Simulation summary

Task: estimate the HISS result for Ta3Ga (P4/mmm) (remark: without LO-TO splitting).
Answer: highest-frequency Γ mode without LO–TO splitting 209 cm⁻¹

Q: What does PET-OMAD-S (machine-learned potential) give for LiAg2Al3Te6 (P31m, #157)?
A: The bulk modulus is 48 GPa.

Task: estimate the HSE06 hybrid DFT result for RbNaLi2Te2 (P4mm).
Answer: calculated E_gap 2.64 eV

Task: estimate the HSE06 hybrid DFT result for BaSr3Mg2Sb4 (Cm, #8).
Answer: calculated E_gap 1.42 eV

Task: estimate the DFT (PBEsol) result for TaCuZn2 (P4/mmm, #123).
Answer: bulk modulus 155 GPa

Q: What does r2SCAN meta-GGA give for Mg2YLu2In (P3m1, #156)?
A: The heat of formation is -0.28 eV per atom.

Q: What does PET-MAD-S 1.6 (machine-learned potential) give for Cd3Zn3S4Se2 (P3m1, #156)?
A: The heat of formation is -0.86 eV per atom.

Q: What does HISS give for In3GaSe3S (Cm, #8)?
A: The calculated E_gap is 1.71 eV.

Task: estimate the optPBE-vdW result for Ba3CoO6 (C2/m, #12).
Answer: atomic volume 16.2 Å³/atom

Task: estimate the DFT (PBEsol) result for Pt3Al (Pm-3m, #221) (+0.8% (110) biaxial strain) (remark: without LO-TO splitting).
Answer: highest-frequency Γ mode without LO–TO splitting 220 cm⁻¹

Q: What does DFT-LDA give for PdNiIn (P4/nmm, #129)?
A: The electronic DOS in a window of about ±0.2 eV centered on the Fermi energy is 0.596 states/eV per atom.

Q: What does PET-OMat-S (machine-learned potential) give for AgInGeS4 (I-4, #82)?
A: The elastic stiffness coefficient c44 is 19.70 GPa, the polycrystalline Poisson's ratio ν (Hill average) is 0.304, the polycrystalline P-wave velocity is 3.514 km s⁻¹, the polycrystalline shear wave velocity is 1.866 km s⁻¹ and the Debye characteristic temperature from elastic data is 210.8 K.

Task: estimate the r²SCAN+D3(BJ) result for Ta2NbVS8 (Pmm2, #25).
Answer: frequency of the lowest Γ-point optical mode (negative values denote imaginary frequencies) 24.58 cm⁻¹

Q: What does r²SCAN+rVV10 give for YCuAl (C2/m, #12) (in the YCuZn lattice)?
A: The electronic DOS in a window of about ±0.2 eV centered on the Fermi energy is 0.579 states/eV per atom.

Q: What does DFT (PBEsol) give for La2AuNi2 (Immm, #71) (remark: without LO-TO splitting)?
A: The highest-frequency Γ mode without LO–TO splitting is 160 cm⁻¹.

Experimentally, ScPd2Sn (Fm-3m) has a volume of 17.19 Å³/atom (diffraction).
Q: What does r2SCAN meta-GGA give for full-Heusler ScPd2Sn?
A: The atomic volume is 17.5 Å³/atom.